First-principles data

Formula, Space group, System, Functional, Remark, Result, measured
HfTaNbC3, "P3m1, No. 156", -, PBEsol, -, density of states within about 0.4 eV of the Fermi level 0.293 states/eV per atom, -
MoAl12(0 0 1) surface, "Im-3, No. 204", 3.8 Å film, PBEsol, -, mean distance to the nearest neighbour 2.670 Å; distance between the film's outermost nuclei 2.735 Å; shortest distance between two atoms 2.651 Å, -
InGa6As2Sb5, "R3m, No. 160", "Sb_As^{×} (next to 1 Ga and 3 In), 42-atom cell", r2SCAN, -, mean outward shift of the defect site's first shell of neighbours 0.136 Å; largest shift of a host atom 0.144 Å, -
ScAl3O6, "R3, No. 146", -, PBE0, -, theoretical widest gap near the Fermi level 7.935 eV; theoretical gap between filled and empty levels 7.935 eV, -
HfVH4, R-3m, "neutral Hf-on-V antisite, 24-atom cell", r2SCAN, -, density of states within about 0.4 eV of the Fermi level 0.287 states/eV per atom; spin polarisation near the Fermi level 12.78 %; net spin moment of the cell 5.673 μB; largest spin moment on one atom 1.721 μB, -
Ti2Ni2GeSi(1 0 0) surface, "Pmn21, No. 31", 7.3 Å film, MACE-MPA-0 (machine-learned potential), -, surface energy 2.24 J/m2, -
Hf3NbN4, Pm-3m, -, LDA, -, density of states within about 0.4 eV of the Fermi level 0.395 states/eV per atom, -
ottemannite tin sesquisulfide(0 1 0) surface, -, 7.6 Å film, PBE, -, electron affinity 3.90 eV, "Sn2S3 (Pnma): electron affinity 3.56 eV (single crystal, 300 K, XPS and IPES)"
CoPt2Cu(1 1 0) surface, "Pmmm, No. 47", 6.5 Å film, EAM (force field), -, surface energy 2.40 J/m2, -
K3Na2Cl5(0 1 0) surface, "Immm, No. 71", 6.1 Å film, PBEsol, -, electron affinity 1.37 eV, -
Sn3Ge3Se3Te2S, "Amm2, No. 38", -, PET-OMAD-S (machine-learned potential), -, volume 25.4 Å³/atom, -
FeSi-type RuSi, P213, "(001) surface, 9.4 Å film", AM05, doubtful: it includes the strain energy of another functional's geometry, surface energy 2.41 J/m2, -
C54 titanium digermanide(1 0 0) surface, -, 3.7 Å film, rev-vdW-DF2, doubtful: it includes the strain energy of another functional's geometry, surface energy 1.64 J/m2, -
cubic double perovskite Ba2CaMoO6(1 1 0) surface, -, 12.0 Å film, vdW-DF, -, ionization potential 4.80 eV, -
Heusler LuCu2In, Fm-3m, "(110) surface, 7.0 Å film", PBE, -, work function 3.92 eV, -
InSb (indium antimonide), -, "(110)-oriented film, about 9 Å thick", HSE06@PBE, -, ionization potential 4.77 eV, -
L11 NiCu(11-20) surface, -, 6.2 Å film, PBEsol, -, surface energy 2.36 J/m2, -
ScHO2, "Cmc21, No. 36", "two-dimensional crystal, 2 layers", HSEsol, -, ionization potential 6.44 eV, -
PbSi9(11-20) surface, "R3m, No. 160", 7.9 Å film, LDA, -, work function 4.75 eV, -
CdZn4Se5, I-4m2, "(100) surface, 4.0 Å film", PBEsol, -, electron affinity 3.51 eV, -
RuCoNiCu(1 0 0) surface, "I-4m2, No. 119", 3.6 Å film, PBEsol, -, surface energy 2.41 J/m2, -
zinc-blende GaSb, F-43m, -, PBEsol, "doubtful: the k-mesh, or the interpolation on it, may be too coarse", shear modulus (Hill average) 20.93 GPa; Young's modulus (Hill average) 54.22 GPa; elastic constant C44 21.93 GPa; transverse speed of sound in a polycrystal 1.939 km/s; elastic Debye temperature 210.8 K, "shear modulus 34.2 GPa (isotropic average of measured elastic constants), Young's modulus 88 GPa (zincblende, isotropic polycrystal average), C44 43.16 GPa (single crystal, 298 K), transverse speed of sound 2.52 km/s, Debye temperature 266 K"
ZrTaIr2Si2(1 0 0) surface, "Pmn21, No. 31", 3.9 Å film, PBE, -, surface energy 2.30 J/m2, -
GaAlAsBi(11-20) surface, "R3m, No. 160", 6.5 Å film, LDA, -, work function 4.84 eV, -